Simulation summary

* Al6PAs4Sb in P3m1, No. 156: PET-OMat-S (machine-learned potential) formation energy -0.42 eV per atom
* half-Heusler YPdSb in F-43m, No. 216, (001) biaxial strain, ε = -1.2%: MS1 volume 23.1 Å³ per atom
* Na4OBrI in I4mm, No. 107: PBEsol electron effective mass 0.29 electron masses
* Ta2O5 in Cmmm, No. 65, (100) biaxial strain, ε = +1.2%: DD-RSH-CAM+SOC calculated smallest direct gap 5.238 eV; vs experimental value: unstrained Ta2O5 (Amm2): band gap = 4.0 eV (powder, diffuse reflectance)
* RbIrS2 in R-3m, No. 166: PBEsol bulk modulus 78 GPa
* ScAgPtZn in F-43m: MS1 volume 16.4 Å³ per atom
* InAlPAs in P3m1, No. 156, +3% shear deformation between [1-100] and [0001]: PBEsol (remark: doubtful) static dielectric constant 12.8
* Ti2Au3 in C2/m, No. 12: EAM (force field) shear modulus (Hill average) 24.90 GPa, Young's modulus (Hill average) 70.20 GPa, Poisson's ratio (Hill average) 0.410, longitudinal speed of sound in a polycrystal 3.563 km/s, transverse speed of sound in a polycrystal 1.393 km/s, elastic Debye temperature 180.1 K
* L12 Pt3Ag, uniaxial strain ε = +1.6% along [001]: r2SCAN density 18.36 g/cm³, mean distance to the nearest neighbour 2.788 Å, shortest distance from Ag to its first shell of neighbours 2.788 Å, longest distance from Ag to its first shell of neighbours 2.820 Å, mean transverse strain -0.645 %
* AuPdSb in P213, No. 198: r2SCAN density 11.30 g/cm³, mean distance to the nearest neighbour 2.669 Å, lattice constant a 6.299 Å, mean distance from the Pd site to its 4 nearest neighbours 2.718 Å
* B19 VPt: r2SCAN volume 14.0 Å³ per atom; vs experimental value: VPt (P4/mmm): volume = 14.08 Å³/atom (diffraction)
* Co3GaAl2 in P4/mmm, No. 123: r2SCAN formation energy -0.42 eV per atom
* MgZn3S3Se in P3m1: PET-OMAD-S (machine-learned potential) volume 20.8 Å³ per atom
* VTiRh6 in P4/mmm, No. 123: r2SCAN calculated band gap 0.00 eV
* MgHgTe2 in P-4m2, No. 115, (001) biaxial strain, ε = -0.5%: PET-OMat-S+D3(BJ) (machine-learned potential) energy relative to the unstrained cell 0.160 meV/atom, mean in-plane stress, positive in tension -0.150 GPa
* Sc2ZnO4 in R3m, No. 160: SOGGA11 calculated smallest direct gap 3.195 eV
* Cu3YAl2O6 in C2/m: PBEsol (remark: doubtful) hole mass (harmonic mean over directions) 2.681 m_e
* Co2Si in Fm-3m, No. 225, (001) biaxial strain, ε = +2%: r2SCAN lowest optical phonon at the zone centre (negative if imaginary) 222.3 cm⁻¹
* YAgS2 in P-421m, No. 113: LDA formation energy -1.47 eV per atom
* Sn5C4Ge in I-4m2, No. 119: PET-MAD-S 1.6 (machine-learned potential) (remark: without LO-TO splitting) highest zone-center phonon 609 cm⁻¹
* Zr2CoAs4 in P-4m2: PET-OMat-S (machine-learned potential) (remark: without LO-TO splitting) highest zone-center phonon 316 cm⁻¹
* W2TaAl in P42/mmc: LDA+SOC (remark: doubtful) density of states within about 0.2 eV of the Fermi level 0.375 states/eV per atom
* Al6N5P in P31m, No. 157, (0001) biaxial strain, ε = +2.4%: r2SCAN strain normal to the (0001) plane -1.328 %
* Zr2GeC in R-3m, No. 166: PBEsol lowest optical phonon at the zone centre (negative if imaginary) 124.8 cm⁻¹
* BeCd6SeTe6 in R3m, No. 160: PBEsol lowest optical phonon at the zone centre (negative if imaginary) 14.74 cm⁻¹
* Rb2Ag2SeTe in P-6m2, -1% biaxial strain in the (10-10) plane: r2SCAN lowest optical phonon at the zone centre (negative if imaginary) 40.32 cm⁻¹
* Li2HfCl6 in R-3, No. 148, uniaxial strain ε = -1% along [11-20]: HSE06+D3 volume 22.8 Å³ per atom
* corundum-type V2O3 in R-3c, No. 167, (10-10) biaxial strain, ε = -3.6%: r2SCAN volume 9.7 Å³ per atom; vs experimental value: unstrained V2O3 (R-3c): volume = 9.86 Å³/atom (diffraction)
* ZrRh2Au in P4/mmm, No. 123: rev-vdW-DF2 density of states within about 0.2 eV of the Fermi level 0.831 states/eV per atom, mean Fermi velocity 3.110 10⁵ m/s
* Sr2IrGa in R3m, No. 160: r2SCAN+SOC volume 33.0 Å³ per atom
* trigonal BaSi2 in P-3m1, +0.75% biaxial strain in the (0001) plane: HSEsol calculated band gap 0.00 eV; vs experimental value: unstrained BaSi2 (phase not stated): band gap = 1.3 eV (indirect, approximate)
* Sr3As2 in P-3m1, No. 164: LDA volume 30.5 Å³ per atom